First-principles data

ScYB4 [Immm, No. 71]; hybrid DFT (HSE06); electronic density of states near the Fermi level (within about 0.2 eV): 0.238 states/eV per atom
GeHfO4 [Cmmm, No. 65]; vdW-DF; elastic-constant Debye temperature TD: 548.8 K
CsRbCa2Bi2 [P4mm]; WC; electron effective mass m*: 0.15 mₑ
TlAlP2 [I-42d, No. 122]; PET-MAD-S 1.6 (machine-learned potential) (remark: without LO-TO splitting); highest optical phonon frequency at Γ: 441 cm⁻¹
NaNO2 [C2]; GAM; volume: 14.0 A^3/atom [experiment: NaNO2 (Imm2): volume = 13.92 Å³/atom (diffraction)]
Ag3PS4 [P-43m, No. 215], ε_biax = +1.5% in the (111) plane; PET-MAD-S 1.6 (machine-learned potential); min. optical phonon freq. at Γ (imag. as negative): 19.86 cm⁻¹
GaZnTiIn [Pmmm, No. 47]; DFT (PBEsol); volume: 16.4 A^3/atom
wurtzite InSb, -4.5% biaxial (0001) strain at constant perpendicular cell length; B3PW91; calculated minimum direct band gap: 0.849 eV [experiment: unstrained InSb (zincblende, F-43m): band gap = 0.18 eV (298 K)]